Within revPBE, Cd2HgTe3 [I-4m2] (remark: without LO-TO splitting) is found to have a top zone-centre optical mode of 135 1/cm.

Within DFT-PBEsol, hafnium silicate [F-43m, cubic] (remark: without LO-TO splitting) is found to have a top zone-centre optical mode of 1071 1/cm. In the lab, HfSiO4 (I41/amd) shows a highest zone-centre phonon of 1022 cm⁻¹ (powder, Raman spectroscopy).

Within DFT-PBE, GaAlAsSb [R3m] (remark: without LO-TO splitting) is found to have a top zone-centre optical mode of 343 1/cm.

β1-NiZn (uniaxial strain ε = -1% along [110]) was studied in DFT-PBE (remark: without LO-TO splitting), where its top zone-centre optical mode equals 250 1/cm.

rock salt lead telluride [Fm-3m, cubic] (uniaxial strain ε = -1.5% along [111]) was studied in GFN1-xTB (tight binding) (remark: without LO-TO splitting), where its top zone-centre optical mode equals 30 1/cm. Experiment gives unstrained PbTe (rocksalt, Fm-3m) a highest zone-centre phonon of 31.46 cm⁻¹ (296 K, inelastic neutron scattering).

AgPO3 [R3m] was studied in DFT-PBEsol (remark: without LO-TO splitting), where its top zone-centre optical mode equals 1202 1/cm.

cubic cesium lead fluoride [Pm-3m, cubic] was studied in DFT-PBE (remark: without LO-TO splitting), where its top zone-centre optical mode equals 155 1/cm.

corundum-type rhodium(III) oxide (+1% (0001) biaxial strain) was studied in PET-OMat-S (machine-learned potential) (remark: without LO-TO splitting), where its top zone-centre optical mode equals 585 1/cm.

Within PET-MAD-S 1.6 (machine-learned potential), GeSi8C3 [Cm, monoclinic] (remark: without LO-TO splitting) is found to have a top zone-centre optical mode of 787 1/cm.

Within SCC-DFTB+LJ (tight binding), a two-dimensional (2D) nanosheet of carbon (remark: without LO-TO splitting) is found to have a top zone-centre optical mode of 1778 1/cm.

Within DFT-PBEsol, ordered Cd0.5Hg0.5S0.5Se0.5 [R3m, rhombohedral] (under 1 GPa) (remark: without LO-TO splitting) is found to have a top zone-centre optical mode of 256 1/cm.

ordered CuIn0.5Al0.5Se2 [P-3m1, trigonal] was studied in DFT-PBE (remark: without LO-TO splitting), where its top zone-centre optical mode equals 338 1/cm.

Within DFT-r2SCAN, CuAl5 [P-3m1, trigonal] (uniaxial strain ε = -1.5% along [0001]) (remark: without LO-TO splitting) is found to have a top zone-centre optical mode of 358 1/cm.

ordered Mg0.5Cd0.5F2 [Cmmm, orthorhombic] (+1.5% (010) biaxial strain) was studied in PET-OMAD-S (machine-learned potential) (remark: without LO-TO splitting), where its top zone-centre optical mode equals 468 1/cm.

Ga2AlAs3 [I-4m2, tetragonal] was studied in DFT-PBE (remark: without LO-TO splitting), where its top zone-centre optical mode equals 363 1/cm.

sellaite (magnesium fluoride) was studied in PET-OMat-S (machine-learned potential) (remark: without LO-TO splitting), where its top zone-centre optical mode equals 491 1/cm. When it is measured, the highest zone-centre phonon is 515 cm⁻¹ (polarized Raman scattering at room temperature).

Within optB88-vdW, Sc6TeSe5 [P3m1, trigonal] (remark: without LO-TO splitting) is found to have a top zone-centre optical mode of 284 1/cm.

Within DFT-r2SCAN, CsCl-type ruthenium monosilicide (remark: without LO-TO splitting) is found to have a top zone-centre optical mode of 237 1/cm.

A sheet of ScSbSeTe2 (+2.4% biaxial strain in its plane) was studied in DFT-PBEsol (remark: without LO-TO splitting), where its top zone-centre optical mode equals 232 1/cm.

ordered Zr0.25Hf0.75O2 [P2/m, monoclinic] was studied in SevenNet-0 (machine-learned potential) (remark: without LO-TO splitting), where its top zone-centre optical mode equals 733 1/cm.

Within PET-OMat-S (machine-learned potential), cubic barium zirconate (under 3 GPa) (remark: without LO-TO splitting) is found to have a top zone-centre optical mode of 490 1/cm. In the lab, BaZrO3 (cubic perovskite, Pm-3m) at ambient pressure shows a highest zone-centre phonon of 516 cm⁻¹ (single crystal, infrared reflectivity with Kramers-Kronig analysis).

tetragonal thallium monoselenide was studied in vdW-DF-C09 (remark: without LO-TO splitting), where its top zone-centre optical mode equals 189 1/cm.

A two-dimensional (2D) nanosheet of gallium selenide (strained +1.6% along both in-plane axes) was studied in DFT-PBE (remark: without LO-TO splitting), where its top zone-centre optical mode equals 288 1/cm.

Within DFT-PBEsol, alpha-cristobalite SiO2 [P41212] (+3.6% biaxial strain in the (001) plane, other dimensions held) (remark: without LO-TO splitting) is found to have a top zone-centre optical mode of 1195 1/cm. In the lab, unstrained SiO2 (P41212) shows a highest zone-centre phonon of 1196 cm⁻¹ (powder, infrared spectroscopy).

Within PBE+D3, fluorite-type Al2Cu [Fm-3m] (at 20 GPa) (remark: without LO-TO splitting) is found to have a top zone-centre optical mode of 372 1/cm.

Within DFT (LDA), BaO [P4/nmm] (remark: without LO-TO splitting) is found to have a top zone-centre optical mode of 319 1/cm. Experiment gives BaO (Fm-3m) a highest zone-centre phonon of 146 cm⁻¹ (infrared TO mode).

A two-dimensional (2D) nanosheet of platinum ditelluride (strained +4% along both in-plane axes) was studied in PET-OMAD-S (machine-learned potential) (remark: without LO-TO splitting), where its top zone-centre optical mode equals 171 1/cm.

Within SevenNet-0 (machine-learned potential), Ba2CaSn3O9 [P-3m1] (remark: without LO-TO splitting) is found to have a top zone-centre optical mode of 739 1/cm.

orthorhombic perovskite sodium tantalate [Pnma, orthorhombic] (uniaxial strain ε = +1% along [001]) was studied in DFT-PBE (remark: without LO-TO splitting), where its top zone-centre optical mode equals 913 1/cm.

Ag2NiSn [Pm, monoclinic] was studied in SevenNet-0 (machine-learned potential) (remark: without LO-TO splitting), where its top zone-centre optical mode equals 200 1/cm.

Within PBE+D3(BJ), ordered InSe0.5S0.5 [P3m1, trigonal] (under 1.5 GPa) (remark: without LO-TO splitting) is found to have a top zone-centre optical mode of 282 1/cm.

PbZnS2 [P63mc, hexagonal] was studied in r2SCAN+rVV10 (remark: without LO-TO splitting), where its top zone-centre optical mode equals 354 1/cm.